Crystal & Space group & Case & Method & Remark & Result & observed \\
\hline
AgCuIn2Se4 & I-42m & S substituting for Se, 1 in 16 & DFT-HSE06 & - & computed max. energy gap near E$_{F}$ 0.677 eV; computed HOMO-LUMO energy gap ΔE$_{HL}$ 0.677 eV & AgCuIn2Se4 (alloy, I-42d): band gap 1.09 eV (film, 300 K, optical transmission) \\
ordered Zr$_{0.5}$Ti$_{0.5}$SSe & - & sheet & BLYP & - & computed band gap 0.00 eV & - \\
Mg$_{3}$Ga & P$\bar{6}$m2 & - & HISS & - & computed band gap 0.00 eV & - \\
Ba$_{2}$Ir$_{3}$RhGa$_{10}$ & Cm & - & PBEsol+DMFT & - & highest long-lived on-site d-electron moment in the paramagnetic (PM) phase 0.031 μB; largest instantaneous d-electron local moment 1.133 μB; mass enhancement factor 1.008 & - \\
HfWO$_{5}$ & Pm & neutral missing tungsten atom (V$_{\mathrm{W}}$) (site 2 of 2), 28-atom cell & AM05 & - & cell spin magnetic moment 5.963 μB; maximum spin magnetic moment on a single atom 0.924 μB & - \\
SrRu$_{2}$Ga$_{5}$ & C2/m & - & DFT-r2SCAN & - & a-axis length 11.22 Å; cell parameter along the b axis 7.121 Å; lattice parameter c 3.979 Å; theoretical density 7.128 g/cm^3; mean nearest-neighbour (NN) spacing 2.564 Å; mean separation ⟨d⟩ between strontium and its 20 closest neighbors 3.567 Å & - \\
MgZn2Cd2HgTe6 & Cm & - & Hartree-Fock & doubtful: it includes the strain energy of another functional's geometry & mixing enthalpy with respect to Cm Mg$_{3}$Cd$_{2}$HgTe$_{6}$ and Cm Zn$_{3}$Cd$_{2}$HgTe$_{6}$ 1.623 meV/atom & - \\
PdPt$_{2}$NiS$_{8}$ & C2/m & - & HSE06+D3 & - & mean separation ⟨d⟩ between platinum and its 6 closest neighbors 2.360 Å; mean separation ⟨d⟩ between palladium and its 6 closest neighbors 2.362 Å & - \\
Mo$_{3}$VS$_{5}$Se$_{3}$ & P3m1 & neutral antisite vanadium on the molybdenum sublattice (site 2 of 3), 36-atom cell, from the pure elements & SevenNet-l3i5 (machine-learned potential) & doubtful: it includes the strain energy of another functional's geometry & ΔE$_{f}$ -0.02 eV & - \\
WRuGe$_{2}$ & Fm$\bar{3}$m & neutral missing ruthenium atom (V$_{\mathrm{Ru}}$), 32-atom cell & DFT-HSE06 & - & density of states within about 0.4 eV of the Fermi energy 0.813 states/eV per atom & - \\
IrGa$_{2}$ & P$\bar{6}$2m & neutral missing gallium atom (V$_{\mathrm{Ga}}$) (12-fold site), 27-atom cell & DFT-r2SCAN & - & density of states within about 0.4 eV of the Fermi energy 0.307 states/eV per atom & - \\
(100) NbAu surface & Cmme & 7.2 Å film & DFT-PBEsol & - & electron work function 4.48 eV & - \\
In$_{3}$Se$_{4}$ & - & sheet & DFT-r2SCAN & - & a-axis length 4.009 Å; vertical height h between the lowest and highest atoms 9.769 Å & - \\
(111) Ti$_{6}$Ga$_{2}$C surface & Fm$\bar{3}$m & 18.7 Å film & DFT-PBEsol & - & mean nearest-neighbour (NN) spacing 2.237 Å; slab thickness between the outermost nuclei 16.49 Å; minimum distance between any two atoms 2.034 Å & - \\
In$_{5}$GaSe$_{4}$S$_{2}$ & P3m1 & - & HSE06+D3(BJ) & - & computed max. energy gap near E$_{F}$ 1.317 eV; computed HOMO-LUMO energy gap ΔE$_{HL}$ 1.317 eV & - \\
Au3Ag7In2 & P3m1 & neutral In vacancy (next to 6 Ag and 6 In), 48-atom cell, from the pure elements & MACE-MPA-0 (machine-learned potential) & - & ΔE$_{f}$ 0.00 eV & - \\
(11$\bar{2}$0) LaPdP surface & P6$_{3}$/mmc & 8.5 Å film & DFT-HSE06 & - & computed band gap 0.46 eV & - \\
aluminium arsenide (AlAs) & - & neutral missing arsenic atom (V$_{\mathrm{As}}$), 54-atom cell, As-rich & rVV10 & doubtful: it includes the strain energy of another functional's geometry & ΔE$_{f}$ 3.50 eV & - \\
ordered CoSe$_{1.75}$S$_{0.25}$ & R3 & - & SevenNet-0 (machine-learned potential) & - & Voigt–Reuss–Hill shear modulus 42.59 GPa; modulus of elasticity (Hill average) 113.3 GPa; largest normal-mode wavenumber at the simulation cell's Brillouin-zone center 233.0 1/cm; mixing enthalpy with respect to Pa$\bar{3}$ CoS$_{2}$ and Pa$\bar{3}$ CoSe$_{2}$ 14.19 meV/atom; ν$_{H}$ 0.330; isotropic aggregate V$_{P}$ 4.914 km s⁻¹ & - \\
TaTi3C4 & Cmmm & neutral C interstitial, 32-atom cell & rMS-RPBEl & - & density of states within about 0.4 eV of the Fermi energy 0.238 states/eV per atom & - \\
CoIr$_{3}$Sb$_{4}$P$_{4}$ & P1 & - & DFT-PBEsol & - & effective mass of electrons 0.47 m_e & - \\
Hf$_{4}$TaMo$_{3}$Nb$_{4}$ & I4mm & - & DFT (LDA) & - & density of states within about 0.4 eV of the Fermi energy 1.268 states/eV per atom & - \\
Ti$_{2}$TaIr & - & (110) film, about 9 Å thick & BLYP & - & density of states within about 0.2 eV of the Fermi energy 0.993 states/eV per atom & - \\
ordered Mg$_{1.5}$Zn$_{0.5}$SnO$_{4}$ & Imm2 & neutral missing magnesium atom (V$_{\mathrm{Mg}}$) (6-fold site), 28-atom cell & DFT-PBEsol & - & cell spin magnetic moment 2 μB; maximum spin magnetic moment on a single atom 0.422 μB & - \\